Au5Sn (R32): theory against experiment

### Superconducting temperature
| source | value | notes |
|---|---|---|
| measured | 1.1 K | - |
| PBEsol with spin–orbit coupling, by Allen and Dynes formula | 0.43 K | calculated |
| r2SCAN | 0.84 K | calculated |
| r2SCAN, by Allen and Dynes formula | 0.99 K | calculated |
| PBEsol with spin–orbit coupling | 0.36 K | calculated |
| isotropic Eliashberg theory in r2SCAN | 0.8 K | calculated |
| PBEsol with spin–orbit coupling, by McMillan's formula | 0.42 K | calculated |
| anisotropic Eliashberg theory in r2SCAN | 0.9 K | calculated |
| r2SCAN, by McMillan's formula | 0.96 K | calculated |

### Lattice constant c
| source | value | notes |
|---|---|---|
| measured | 14.333 Å | diffraction |
| LDA | 14.34 Å | calculated |
| r2SCAN | 14.52 Å | calculated |
| PBEsol | 14.4 Å | calculated |
| PBE | 14.66 Å | calculated |

### Lattice constant a
| source | value | notes |
|---|---|---|
| measured | 5.092 Å | diffraction |
| PBEsol | 5.079 Å | calculated |
| LDA | 5.025 Å | calculated |
| PBE | 5.175 Å | calculated |
| r2SCAN | 5.13 Å | calculated |